PtCoSi (platinum cobalt silicide) (F-43m, #216) | r2SCAN meta-GGA (remark: without LO-TO splitting) | highest-frequency Γ mode without LO–TO splitting 388 cm⁻¹
HfTi2N3 (hafnium titanium nitride) (C2/m, #12), Immm-type ordering | DFT (PBEsol) | D(E) averaged from about 0.4 eV below to about 0.4 eV above EF 0.410 states/eV per atom
In3O4Cl (P4/mmm, #123) | DFT (PBE) (remark: doubtful) | D(E) averaged from about 0.2 eV below to about 0.2 eV above EF 0.031 states/eV per atom
ZnSnS2 (zinc tin sulfide) (P-6m2, #187) | rev-vdW-DF2 | V/N 27.6 A^3/atom
ordered Cd0.5Zn0.5Se (P6_3mc, #186) | DFT (PBE) | calculated Eg (direct) 0.612 eV; vs lab value: Cd0.5Zn0.5Se (alloy, F-43m): band gap 2.1 eV (experimental value quoted from Adachi's 2009 compilation)
Cd6HgTe7 (cadmium mercury telluride) (R3m, #160), ε_[0001] = -3%, uniaxial | DFT (PBE) | strain energy per atom 4.842 meV/atom | uniaxial stress σ (positive in tension) -1.394 GPa
HfO2 (hafnium oxide) (Pbca, #61), (001) in-plane biaxial strain of +2.4%, no out-of-plane cell relaxation | SevenNet-0 (machine-learned potential) | strain energy per atom 19.39 meV/atom | half-trace of the in-plane stress tensor (compression negative) 10.58 GPa
NaCl-type LaN, under +4.5% shear between [110] and [001] | DFT-LDA | strain energy per atom 8.465 meV/atom | shear stress component 3.353 GPa